First-principles data

We ran SCAN+rVV10 on rutile stannic oxide and found that its mh* (harmonic average over directions) is 1.410 m_0. When In₄AuAg (#164) (4/4 SL) is calculated with SOGGA, the electronic density of states near the Fermi level (within about 0.4 eV) is 0.342 states/eV per atom. When Ir₅Pd₅Ta₂ (#10) (1/1 SL) is calculated with HSE, the calculated energy band gap is 0.00 eV. When Ag2SnAs2 (P-3m1) is calculated with WC, the electronic density of states near the Fermi level (within about 0.4 eV) is 0.424 states/eV per atom. When ZrHfSc₆ (#2) (2/2 SL) is calculated with r²SCAN, the V/N is 24.3 Å³/atom. When CuAgAlFeS4 (P2) (2 + 2 superlattice) is calculated with MVS (remark: not the ground state), the net spin moment is 0.62 μ_B/atom. We ran mBEEF on TiAu₂ (#63) (remark: doubtful: it includes the strain energy of another functional's geometry) and found that its ΔHf is -0.48 eV per atom. When FeCo4ZnGa2 (P4/mmm) is calculated with SevenNet-l3i5 (machine-learned potential), the Voigt–Reuss–Hill shear modulus is 52.85 GPa, the Young's modulus E in the Hill approximation is 144.2 GPa, the elastic tensor component C11 is 290.7 GPa, the elastic tensor component C12 is 82.90 GPa, the elastic tensor component C13 is 162.4 GPa and the elastic tensor component C33 is 204.1 GPa. When Zn₂Pb₂PBi₂Sb (#1) is calculated with GGA-PBEsol, the V/N is 31.1 Å³/atom. We ran TPSS on InHfSc₂ (#123) and found that its calculated energy band gap is 0.00 eV. When silver indium diselenide (#166) is calculated with WC, the ΔHf is -0.35 eV per atom. In the lab, AgInSe2 (I-42d) shows a formation enthalpy of -241.8 kJ/mol. When Au₃RhTi₂ (#99) is calculated with GGA-PBEsol, the V/N is 16.0 Å³/atom. When NaCuMnSe2 (P3m1) is calculated with GGA-PBEsol, the net spin moment is 1.00 μ_B/atom. We ran LAK on Au₂V (#12) (remark: doubtful: it includes the strain energy of another functional's geometry) and found that its ΔHf is 0.12 eV per atom. We ran PET-OMat-S (machine-learned potential) on Zn2C (Fm-3m) and found that its ΔHf is 0.68 eV per atom. When Zr6PtPd (Pm-3) is calculated with r²SCAN+rVV10, the calculated energy band gap is 0.00 eV. When PdPtHf₆ (#200) is calculated with PET-OMat-S (machine-learned potential), the incompressibility is 126 GPa. We ran WC on NbTaSc₂N₄ (#160) (1/1 SL) and found that its electronic density of states near the Fermi level (within about 0.4 eV) is 0.096 states/eV per atom. When B1 lead(II) selenide is calculated with DFT-LDA, the V/N is 27.5 Å³/atom. When it is measured, the volume is 28.45 Å³/atom (120 K, diffraction). We ran SevenNet-0 (machine-learned potential) on TaNbN2 (Pmm2) (1 + 1 superlattice) and found that its ΔHf is -0.94 eV per atom. We ran HSE on InGaAs2 (P3m1) (2 + 2 superlattice) and found that its V/N is 25.6 Å³/atom. We ran GGA-PBEsol on Mg₂Mo₂TiZrC₂ (#156) (1/1 SL) and found that its electronic density of states near the Fermi level (within about 0.4 eV) is 0.686 states/eV per atom and its maximum zone-centre vibrational frequency of the computational cell is 666.9 1/cm. When chalcopyrite magnesium germanium arsenide is calculated with HSE, the V/N is 24.6 Å³/atom. When Ga₄Au₂ReFe (#25) (1/1 SL) is calculated with GGA-PBEsol, the average nearest-neighbor distance around Fe (CN = 12) is 2.676 angstrom.